Calculated properties

| Formula | Space group | System | measured | Theory | Result |
|---|---|---|---|---|---|
| BiIrTe | P213 | - | - | HSE06 | theoretical minimum direct band gap 1.26 eV |
| triclinic IrGe$_{3}$BAs$_{4}$ | P1 | - | - | HSE06 | theoretical minimum direct band gap 1.78 eV |
| AgTiO2F | Pnma | - | - | r2SCAN | atomic volume 11.5 Å³/atom |
| monoclinic copper germanium telluride (Cu$_{2}$GeTe$_{3}$) | Cc | - | - | HSE06 | magnetic moment per atom 0.00 μ_B/atom |
| Sr3Si2As4 | C2/c | - | - | HSE06 | theoretical minimum direct band gap 1.54 eV |
| monoclinic chromium iron phosphide CrFeP$_{4}$ | P2/m | - | - | r2SCAN | magnetic moment per atom 0.00 μ_B/atom |
| cubic iron tungsten germanide Fe$_{2}$WGe | Fm$\bar{3}$m | - | - | PBE | largest atom-resolved magnetic moment 1.04 μ_B; magnetic polarization J 0.43 T; absolute value of the spin polarization at E$_{F}$ 84 %; energy advantage of parallel spin alignment over the best alternative arrangement 15 meV per magnetic atom |
| MnBr2 | P-3m1 | - | MnBr2 (P-3m1): band gap 4.4 eV (film, 1 layer, 1.7 K, scanning tunnelling spectroscopy) | r2SCAN+U | theoretical electronic band gap 3.59 eV |
| monoclinic lithium tin silicide Li$_{9}$Sn$_{2}$Si | Pm | - | - | derived from the RPA on formation and cohesion (on PBEsol's orbitals) | random-phase approximation (RPA) formation energy E$_{f}$ normalized per Li atom -0.49 eV |
| monoclinic platinum thorium chloride Pt$_{3}$Th$_{2}$Cl$_{14}$ | C2/m | - | - | PBE | volumetric mass density 3.20 g/cm³; decomposition energy ΔE$_{d}$ (compound minus competing phases) -6 meV/atom; atomization energy per atom 3.97 eV per atom |
| CuVCl3 | P63/m | - | - | r2SCAN+rVV10 | volumetric mass density 3.64 g/cm³; decomposition energy ΔE$_{d}$ (compound minus competing phases) 82 meV/atom; atomization energy per atom 3.87 eV per atom |
| GaIrSe | P21/c | no spin | - | r2SCAN+rVV10 | theoretical minimum direct band gap 0.16 eV |
| half-Heusler ScPdBi | - | - | - | r2SCAN | formation energy per atom -0.91 eV per atom |
| monoclinic potassium metasilicate (K$_{2}$SiO$_{3}$) | C2/m | - | K2SiO3 (P21/c): volume 16.80 Å³/atom (diffraction) | r2SCAN+rVV10 | atomic volume 15.8 Å³/atom |
| monoclinic Sr$_{2}$FeO$_{3}$I | Cm | - | - | r2SCAN+U | theoretical minimum direct band gap 2.98 eV |
| Sr2Fe2W2O11 | R32 | - | - | r2SCAN+U | atomic volume 17.6 Å³/atom |